Crystal; Space group; Case; Method; Remark; Result; experimental value
Al5As3Sb2; Cm; -; PET-MAD-S 1.6 (machine-learned potential); -; formation energy -0.45 eV/atom; -
NiAl2; Immm; (001) surface, 12.0-Å-thick slab; LDA; -; density of states within about 0.2 eV of the Fermi level 0.514 states/eV per atom; -
SrCd2As2; P-3m1; La dopant on a Sr site, 1 in every 6, with +1.2% equibiaxial strain parallel to (0001) in the ordered crystal's frame; MACE-MPA-0 (machine-learned potential); -; substitution energy -0.19 eV; -
TiZrCN; P4/mmm; (110) surface, 11.2-Å-thick slab; r2SCAN+rVV10; doubtful: it includes the strain energy of another functional's geometry; surface energy 1.61 J/m2; -
Sn2SSe; R-3m; (11-20) surface, 4.2 Å film; PBEsol; doubtful: it includes the strain energy of another functional's geometry; surface energy 0.21 J/m2; -
WSSe; P3m1; neutral S interstitial, 36-site supercell; HSE06@PBE; -; "calculated widest gap near the Fermi level 1.043 eV; calculated gap between filled and empty levels 1.043 eV"; WSSe (P3m1): optical gap 1.89 eV (film, 1 layer, 4 K, reflectance contrast and photoluminescence)
orthorhombic tridymite (SiO2); C2221; (110) surface, 13.2 Å film; PBE+D3; -; electron affinity 5.04 eV; SiO2 (amorphous): electron affinity 0.9 eV (300 K, approximate)
NbWS4; Cm; -; PBE+D3(BJ); -; volume 17.8 Å³/atom; -
Ga3BAs4; P-43m; -; r2SCAN; -; calculated band gap 0.81 eV; -
TiIrO4; Cmmm; (100) surface, 9.6-Å-thick slab; RPBE; doubtful: it includes the strain energy of another functional's geometry; surface energy 1.07 J/m2; -
Al2Fe2Co; C2/m; -; PBE; -; "density of states within about 0.4 eV of the Fermi level 0.719 states/eV per atom; spin polarisation near the Fermi level -36.26 %; largest spin moment on one atom 2.240 μB"; -
Mg2Zn2S3Se; P3m1; -; r2SCAN; -; "lattice constant a 3.958 Å; lattice constant c 12.92 Å; density 3.359 g/cm³; mean distance to the nearest neighbour 2.398 Å; shortest distance between two atoms 2.333 Å"; -
LaNi2SnSi; I4mm; Ga dopant on a Si site, 1-in-5 replacement; PBEsol; -; density of states within about 0.4 eV of the Fermi level 0.734 states/eV per atom; -
GaFeO3; R32; In dopant on a Ga site, 1-in-8 replacement; PBE; not the ground state; substitution energy 0.93 eV; -
WMoSSe3; Pmn2_1; two-dimensional structure, 3-layer-thick film; PBE+D3(BJ); doubtful; electron effective mass 0.74 m_e; -
Nb3C2I; P-3m1; -; PBE; -; density of states within about 0.4 eV of the Fermi level 0.477 states/eV per atom; -
In3AlGaN2As3; Cm; (010) surface, 7.8 Å film; HSE03; -; calculated smallest direct gap 1.204 eV; -
Li2AgSn2; I41/amd; (001) surface, 14.9 Å film; PBE; -; work function 3.82 eV; -
FeNiAs4; R-3m; (11-20) surface, 4.1 Å film; LDA; doubtful; density of states within about 0.2 eV of the Fermi level 0.800 states/eV per atom; -
Ta2SeS4; C2/m; -; vdW-DF-cx; -; formation energy -1.05 eV/atom; -
Pb2ZrTiO6; P4mm; -; r2SCAN; -; volume 13.8 Å³/atom; -
Ga2AlAsSb2; P3m1; -; PET-OMAD-S (machine-learned potential); -; lowest optical phonon at the zone centre (negative if imaginary) 40.37 cm⁻¹; -
β-gallia; C2/m; (100) surface, 18.2-Å-thick slab; PBE; -; "mean distance to the nearest neighbour 1.888 Å; distance between the film's outermost nuclei 16.29 Å; shortest distance between two atoms 1.849 Å"; -
CsKH6SnO6; R3; -; LDA; doubtful: it includes the strain energy of another functional's geometry; energy of mixing from K2H6SnO6 and Cs2H6SnO6 in the R-3 structure 11.96 meV/atom; -
B3PN2; Cmc2_1; -; r2SCAN+D4; -; electron effective mass 0.38 m_e; -
ilmenite MnCoO3; -; -; LDA; not the ground state; magnetic moment 1.14 μB/atom; saturation moment per atom 0.14 μB (ilmenite, approximate, per formula unit)
dititanium oxide; -; (10-10)-cut slab, ~10 Å thick, outermost Ti replaced by Ag; PBE; -; work function 3.61 eV; -
K2SBr3I3; R3m; -; PBE0@PBE; -; calculated band gap 2.10 eV; -
MgCdTe2; R3m; Zn dopant on a Mg site, biaxially strained by -2% in the (0001) plane ({111} in cubic notation), substituted fraction 1/7; PBEsol; -; substitution energy 0.86 eV; -
Ga2B4N3P3; Cm; -; PET-OMAD-S (machine-learned potential); -; volume 13.5 Å³/atom; -
SnGeSSe; Pmc2_1; two-dimensional structure, 2-layer-thick film; rev-vdW-DF2; doubtful; cleavage energy 0.52 J/m2; -
CoNiSi4; I41/amd; (110) surface, 3.8 Å film; r2SCAN; -; density of states within about 0.2 eV of the Fermi level 0.452 states/eV per atom; -